Simulation summary

r²SCAN+D3(BJ) run on triclinic C14H14N4O6 (P-1), -1.2% strain applied along the [010] axis finished: electron band mass = 4.25 m₀
MACE-MPA-0 (machine-learned potential) run on Ti3V2Cr3 (Immm) (remark: without LO-TO splitting) finished: maximum zone-center phonon frequency (no LO-TO splitting) = 242 1/cm
r²SCAN+D3(BJ) run on triclinic C7H9NO2S (P1), at a pressure of 3 GPa (remark: doubtful: the cell isn't fully relaxed) finished: computed smallest valence-to-conduction band gap at the same k-point = 4.085 eV
HSEsol run on ThCr2Si2-type BaPd2As2 (I4/mmm), at a pressure of 3 GPa finished: computed bandgap energy = 0.00 eV [lab value: BaPd2As2 (I4/mmm) at ambient pressure: band gap = 0 eV (a metal, no gap)]
mBEEF run on monoclinic indium sulfide (In2S3) (Cc), -3% strain applied along the [010] axis finished: m_h* (harmonic average over directions) = 1.325 m₀
r²SCAN0 run on FeS6F2 (P-1), spins alternating (100) planes finished: computed bandgap energy = 3.39 eV
GGA-PBEsol run on monoclinic potassium pentaselenide (K2Se5) (C2/m), at a pressure of 2 GPa (remark: doubtful: the gap is so narrow that the bands may be inverted) finished: m_h* (harmonic average over directions) = 0.340 m₀
r²SCAN run on Sn3Ge2 (Imm2), -1% uniaxial strain along [001] finished: average DOS within approximately ±0.2 eV of the Fermi level = 0.055 states/eV per atom, total energy per atom referenced to zero strain = 0.597 meV per atom, longitudinal stress in uniaxial tension (+) or compression (−) = -0.581 GPa
PET-OMat-S (machine-learned potential) run on monoclinic Ba2SrPbTe4 (P2/m) finished: wavenumber of the lowest-lying optical phonon at the Brillouin zone centre (negative if imaginary) = 33.41 1/cm
SCAN run on hexagonal Ti3Ru2Ga3 (P-62m) (remark: doubtful: it includes the strain energy of another functional's geometry) finished: formation energy from the elements = -0.59 eV/atom
MACE-MPA-0 (machine-learned potential) run on rhombohedral ScYO3 (R-3) finished: wavenumber of the lowest-lying optical phonon at the Brillouin zone centre (negative if imaginary) = 116.2 1/cm
r²SCAN run on monoclinic Y3Lu3Ta2O14 (C2), sheared by +1.2% between the [010] and [001] axes finished: m_h* (harmonic average over directions) = 1.775 m₀, total energy per atom referenced to zero strain = 0.588 meV per atom, stress in shear = 1.213 GPa
r²SCAN run on orthorhombic MnCo3Te2Se2 (Cmm2) (remark: doubtful; without LO-TO splitting) finished: maximum zone-center phonon frequency (no LO-TO splitting) = 252 1/cm
GGA-PBEsol run on monoclinic YAlPAs (Cm) finished: absorption edge at α = 10 μm⁻¹ = 1.320 eV, reflectance R at λ = 589 nm = 45.38 %, index of refraction at 589 nm = 4.545, 589 nm extinction coefficient = 1.592, index of refraction at 193 nm = 1.366, 193 nm extinction coefficient = 2.401
HSE12 run on hexagonal Bi2Si3S9 (P6_3/m) finished: computed bandgap energy = 3.10 eV
GGA-PBEsol run on monoclinic MnCoFe2Ni2 (P2/m) finished: mass density = 9.059 g/cm3, mean nearest-neighbor separation = 2.435 Å, a-axis lattice constant = 4.267 Å, lattice constant b = 2.446 Å, unit-cell edge length c = 6.023 Å, β angle of the conventional unit cell = 90.56 degrees
HSE run on Sc3Rh2Pt (P4/mmm) finished: computed bandgap energy = 0.00 eV
PBEsol+D3(BJ) run on CsAlTe2 (C2/c) finished: computed smallest valence-to-conduction band gap at the same k-point = 2.284 eV
HSE run on cubic HfFeHg4 (F-43m) finished: total magnetic moment per atom = 0.32 μB/atom
HSE run on orthorhombic Na3NbSe2Te2 (Fmm2) finished: formation energy from the elements = -0.92 eV/atom
r²SCAN run on AmBi (R-3m) finished: polycrystalline transverse sound velocity = 1.258 km/s, Debye temperature from elastic constants = 128.6 K
PET-OMat-S (machine-learned potential) run on cubic selenium (Se) (Pm-3m), at a pressure of 1.5 GPa finished: G_VRH = 3.13 GPa, Hill-averaged Young's modulus = 9.24 GPa, elastic stiffness constant C11 = 65.48 GPa, elastic stiffness constant C12 = 60.31 GPa, elastic stiffness constant C44 = 3.56 GPa, ν (Hill average) = 0.475 [lab value: Se (amorphous) at ambient pressure: shear modulus = 3.7 GPa, Young's modulus = 10 GPa, Poisson's ratio = 0.315 (ultrasonic sound velocity)]
PET-OMat-S (machine-learned potential) run on hexagonal CaNi2Ga (P6_3/mmc) finished: K_0 = 63 GPa
PET-OMat-S (machine-learned potential) run on matlockite-type BaFI (P4/nmm) finished: wavenumber of the lowest-lying optical phonon at the Brillouin zone centre (negative if imaginary) = 57.60 1/cm